Simulation summary

Experimentally, MgH2O2 (P-3m1) has a shear modulus of 35.8 GPa (Brillouin elastic constants), a C11 of 156.7 GPa (brucite, trigonal, single crystal, 300 K, Brillouin scattering) and a C12 of 44.4 GPa (brucite (CdI2-type, trigonal), single crystal, 300 K, Brillouin spectroscopy). Within rev-vdW-DF2, brucite (MgH2O2) is found to have a harmonic average of the effective mass of holes over crystal directions of 1.292 m₀, a polycrystalline shear modulus in the Voigt-Reuss-Hill approximation of 42.36 GPa, an isotropic Young's modulus in the Voigt–Reuss–Hill (VRH) scheme of 101.2 GPa, an elastic constant C11 of 166.2 GPa and an elastic constant C12 of 46.44 GPa.

Experimentally, GaPO4 (P3121) has a volume of 12.60 Å³/atom (173 K, diffraction). alpha-gallium phosphate in P3_121, trigonal was studied in PBE+D4, where its volume equals 12.6 Å³/atom.

Within rSCAN, indium manganese tin telluride (In2MnSnTe4) in I-42m, tetragonal is found to have a net spin moment of 0.00 μ_B/atom.

AgAl intermetallic in Pmmn, orthorhombic was studied in DFT (PBE), where its density of states within about 0.2 eV of the Fermi energy equals 0.240 states/eV per atom and its ⟨vF⟩ equals 9.319 10⁵ m/s.

Within PBE+D3(BJ), TaPt3S6Se2 in P2/m is found to have a minimum first-shell distance around Pt of 2.381 angstrom and a longest Pt–X distance (X = first-shell neighbor) of 2.530 angstrom.

ordered SnS0.5Se0.5 in Cm, monoclinic was studied in TPSS (remark: doubtful: it includes the strain energy of another functional's geometry), where its total energy with respect to the Pmn21-ordered phase equals 0.794 meV per atom.

CdHfAs2O8 in I-4m2, tetragonal (under biaxial strain of -0.8% in the (001) plane) was studied in CHGNet 0.3.0 (machine-learned potential), where its energy relative to the unstrained structure equals 0.737 meV per atom and its mean in-plane stress σ∥ (positive = tensile) equals -1.283 GPa.

Within PET-MAD-S 1.6 (machine-learned potential), AgHF2 in R-3m (at 4 GPa) is found to have a volume of 11.4 Å³/atom.

Na6S2HCl in C2, monoclinic was studied in DFT (PBEsol), where its mean first-shell distance at the Na site equals 2.558 angstrom.

Within DFT-LDA, Ge2BiGaS5 in P3m1, trigonal is found to have an E_f of -0.45 eV per atom.

ZrGeSi2O8 in C2/m (at 8 GPa) was studied in AM05, where its harmonic average of the effective mass of holes over crystal directions equals 1.465 m₀.

Within HSE06@PBE, SrLa2P2Cl2 in Cc, monoclinic (under biaxial strain of -1% in the (001) plane) is found to have a calculated bandgap energy of 1.89 eV.